Calculated properties

Q: What does LDA give for a neutral tantalum monovacancy in a sheet of TaS₂ (tantalum(IV) sulfide) (36-atom cell)?
A: The height between the outermost atoms is 3.051 Å, the mean outward shift of the defect site's first shell of neighbours is -0.024 Å and the largest shift of a host atom is 0.112 Å.

Q: What does LDA give for the (101̄1) facet of Ge1 Sb2 Se4 in R3̄m (10.6 Å film)?
A: The work function is 5.18 eV.

Task: estimate the GGA-PBEsol result for Li1 Zr1 in P4/nmm.
Answer: density of states within about 0.2 eV of the Fermi level 0.879 states/eV per atom and mean Fermi velocity 2.541 10⁵ m/s

Q: What does LDA give for W substituting for Zr in ZrTiN2 in R-3m (25% W)?
A: The density of states within about 0.4 eV of the Fermi level is 0.411 states/eV per atom.

Q: What does r2SCAN+SOC give for lutetium substituting for yttrium in cubic Laves phase yttrium dialuminide (1 in 8) (remark: doubtful)?
A: The density of states within about 0.4 eV of the Fermi level is 0.452 states/eV per atom.

Q: What does PBE+U give for lithium substituting for zinc in Cd1 Mg1 O3 Zn1 in P3m1 (1 in 4)?
A: The net spin moment of the cell is 1 μB and the largest spin moment on one atom is 0.110 μB.

Task: estimate the GGA-PBEsol result for gallium substituting for silicon in beta-molybdenum disilicide in P6₂22 (1 in 18).
Answer: substitution energy 0.33 eV

Task: estimate the GGA-PBE result for MgZnSiGeO6 in R3.
Answer: lattice constant a 4.910 Å and lattice constant c 13.90 Å

Task: estimate the GGA-PBE result for HfGeO4 in Pc.
Answer: calculated band gap 3.40 eV

Task: estimate the GGA-PBE result for the (112̄0) facet of C3 Nb4 in R3̄m (4.7 Å film).
Answer: density of states within about 0.2 eV of the Fermi level 0.786 states/eV per atom

Q: What does r²SCAN give for Be3 O3 Se1 Zn1 in Pm (remark: doubtful)?
A: The calculated widest gap near the Fermi level is 1.015 eV.

Task: estimate the GGA-PBE result for a (0001) film of Ag (elemental silver) (about 7 Å thick, with Co for the outermost Ag).
Answer: density of states within about 0.2 eV of the Fermi level 1.960 states/eV per atom, spin polarisation near the Fermi level -82.25 % and largest spin moment on one atom 1.933 μB

Q: What does r²SCAN give for sulfur substituting for nitrogen (site 3 of 4) in C3 N4 Ti7 in R3m (8.33% S)?
A: The density of states within about 0.4 eV of the Fermi level is 0.315 states/eV per atom.

Q: What does GGA-PBEsol give for Al1 As1 Ga1 P1 in Pmc2₁?
A: The lattice constant a is 3.923 Å, the lattice constant b is 6.790 Å, the lattice constant c is 6.458 Å, the density is 3.912 g/cm³, the mean distance to the nearest neighbour is 2.386 Å and the shortest distance between two atoms is 2.366 Å.

Task: estimate the SCAN result for the (100) surface of InGaAlAs3 in Imm2 (8.2 Å film) (remark: doubtful: it includes the strain energy of another functional's geometry).
Answer: surface energy 0.70 J/m2

Q: What does GGA-PBEsol give for the (100) facet of D022 niobium trialuminide (3.8 Å film)?
A: The surface energy is 2.19 J/m2.

Q: What does GGA-PBEsol give for the (101̄0) facet of hexagonal iron germanide in P6/mmm (7.1 Å film)?
A: The mean distance to the nearest neighbour is 2.394 Å, the distance between the film's outermost nuclei is 5.444 Å and the shortest distance between two atoms is 2.379 Å.

Task: estimate the LDA result for vanadium substituting for titanium in cubic strontium titanium oxide in Pm3̄m (25% V) (remark: doubtful: the moment doesn't fit the electron count, so bands are partly filled on this k-mesh).
Answer: net spin moment of the cell 0.719 μB and largest spin moment on one atom 0.497 μB

Q: What does PBE+D3(BJ) give for Ga4 Se3 Te1 in P3m1?
A: The lattice constant a is 3.860 Å and the lattice constant c is 16.03 Å.

Q: What does GGA-PBEsol give for boron substituting for carbon (site 4 of 4) in C4 Ge1 Si3 Sn2 in Cm (1 in 12)?
A: The substitution energy is -0.36 eV.

Task: estimate the GGA-PBEsol result for the (100) facet of MnP-type nickel monosilicide in Pnma (7.8 Å film).
Answer: work function 4.90 eV
In the lab, NiSi (Pnma) shows a work function of 4.7 eV.

Task: estimate the MACE-MPA-0 (machine-learned potential) result for BaCa2PbO in P4/mmm.
Answer: shear modulus (Hill average) 27.51 GPa, Young's modulus (Hill average) 68.29 GPa and highest zone-centre vibration of the computed cell 229.8 cm⁻¹

Q: What does r2SCAN+rVV10 give for niobium substituting for zirconium in S4 Ti1 Zr1 in P3̄m1 (1 in 4) (remark: doubtful: it includes the strain energy of another functional's geometry)?
A: The substitution energy is 1.84 eV.

Q: What does optB88-vdW give for a sheet of Bi1 Sb1 Se1 Te2 in R3m (1 layer)?
A: The hole mass (harmonic mean over directions) is 0.569 m_e.

Q: What does rev-vdW-DF2 give for Ga substituting for Cd in CdHg2ZnTe4 in I-4 (1 in 4) (remark: doubtful: it includes the strain energy of another functional's geometry)?
A: The substitution energy is 0.62 eV.

Q: What does GGA-PBEsol give for silicon substituting for aluminum (site 3 of 4) in Al7 Cu1 in C2/m (under -3.6% of biaxial strain in the (001) plane ({111} on the underlying cubic axes), 14.3% Si)?
A: The lattice constant a is 9.349 Å, the lattice constant b is 5.419 Å, the lattice constant c is 4.910 Å, the mean distance from the doped site to its 12 nearest neighbours is 2.745 Å and the change in volume per atom is -1.047 %.

Q: What does GGA-PBEsol give for CsCl-type CoSi in Pm-3m?
A: The density of states within about 0.2 eV of the Fermi level is 0.893 states/eV per atom, the spin polarisation near the Fermi level is -53.35 % and the largest spin moment on one atom is 0.473 μB.

Q: What does AM05 give for N substituting for H in Li4RhH4 in I4/m (1 in 16) (remark: doubtful: it includes the strain energy of another functional's geometry)?
A: The substitution energy is 0.14 eV.

Q: What does PET-OMat-S (machine-learned potential) give for the (111) facet of alpha-tantalum metal (5.7 Å film)?
A: The surface energy is 2.60 J/m2.
Experiment gives Ta (bcc, Im-3m) a mean surface energy of 2.8 J/m².

Q: What does HSE06@PBE give for the (0001) facet of alpha-gallia (13.5 Å film)?
A: The electron affinity is 3.70 eV.
In experiments on Ga2O3 (C2/m), the electron affinity is 4 eV (approximate).

Task: estimate the GGA-PBEsol result for the (100) facet of Hf1 Ni2 Si2 in I4/mmm (7.4 Å film).
Answer: work function 4.75 eV

Task: estimate the HSE result for ZrGeTe in P4/nmm.
Answer: calculated band gap 0.00 eV
Measurements on ZrGeTe (P4/nmm) find a band gap of 0 eV (tetragonal ZrSiS-type (PbFCl-type), metallic, no gap).